Calculations on WLiCsO4 [No. 216] with AM05 yield a formation energy from the elements of -2.35 eV per atom. Calculations on Sn3ZrTe8 [No. 166] with AM05 yield a formation energy from the elements of -0.26 eV per atom. With DFT-PBE, we obtain for Au4PbSiP4 [Amm2] a formation energy from the elements of -0.04 eV per atom. With DFT-PBE, we obtain for FePtMnNi [Pmmm] a formation energy from the elements of -0.14 eV per atom. With DFT-PBEsol, we obtain for ordered Ti0.5Zr0.5Si2 [No. 22] a formation energy from the elements of -0.63 eV per atom. In the lab, CuTi (P4/nmm) shows a formation enthalpy of -22.25 kJ/mol (calorimetry). With SCAN, we obtain for CuTi [No. 166] (remark: doubtful: it includes the strain energy of another functional's geometry) a formation energy from the elements of 0.12 eV per atom. With SCAN, we obtain for ordered Ta1.5Nb0.5C [No. 11] (remark: doubtful: it includes the strain energy of another functional's geometry) a formation energy from the elements of -0.62 eV per atom. With DFT-PBEsol, we obtain for Ni5Pt3Si4 [No. 156] a formation energy from the elements of -0.57 eV per atom. With DFT-PBEsol, we obtain for Zn2As2O7 [C2/m] (remark: doubtful: it includes the strain energy of another functional's geometry) a formation energy from the elements of -1.29 eV per atom. With DFT-r2SCAN, we obtain for ReTaS2Se2 [No. 187] (remark: doubtful: it includes the strain energy of another functional's geometry) a formation energy from the elements of -0.61 eV per atom. With LAK, we obtain for TaZrSi2 [No. 11] (remark: doubtful: it includes the strain energy of another functional's geometry) a formation energy from the elements of -0.61 eV per atom. With SevenNet-l3i5 (machine-learned potential), we obtain for Co3Pb2S2 [R-3m] a formation energy from the elements of -0.25 eV per atom. With PET-OMat-S (machine-learned potential), we obtain for GePb2 [No. 119] a formation energy from the elements of 0.27 eV per atom. Calculations on Ge2Ga2Te5 [No. 164] with r2SCAN+rVV10 yield a formation energy from the elements of -0.13 eV per atom. With RPBE, we obtain for Ga2InP3 [No. 156] a formation energy from the elements of -0.32 eV per atom. Calculations on Ca2FeH6 [Fm-3m] with DFT-PBE yield a formation energy from the elements of -0.53 eV per atom. With PBE+U, we obtain for CrCu2F5 [No. 15] a formation energy from the elements of -2.06 eV per atom. Calculations on Pb2HfTiO6 [I4mm] with RPBE (remark: doubtful: it includes the strain energy of another functional's geometry) yield a formation energy from the elements of -2.30 eV per atom. Calculations on Mn2LiS4 [No. 227] with DFT (LDA) (remark: doubtful: it includes the strain energy of another functional's geometry) yield a formation energy from the elements of -0.79 eV per atom. With DFT-PBEsol, we obtain for GaCuS2 [No. 38] a formation energy from the elements of -0.53 eV per atom. With DFT (LDA), we obtain for β-Sn3N4 a formation energy from the elements of -0.01 eV per atom. With DFT-PBEsol, we obtain for ordered Mg0.5Cd0.25Zn0.25Te [No. 156] (P3m1 ordering, 30% unlike pairs) a formation energy from the elements of -0.59 eV per atom. With PBE+U, we obtain for MnLaSi2O7 [No. 67] a formation energy from the elements of -3.13 eV per atom. With DFT-PBE, we obtain for ordered Sc0.75Al0.25N [No. 166] (remark: doubtful: it includes the strain energy of another functional's geometry) a formation energy from the elements of -1.72 eV per atom.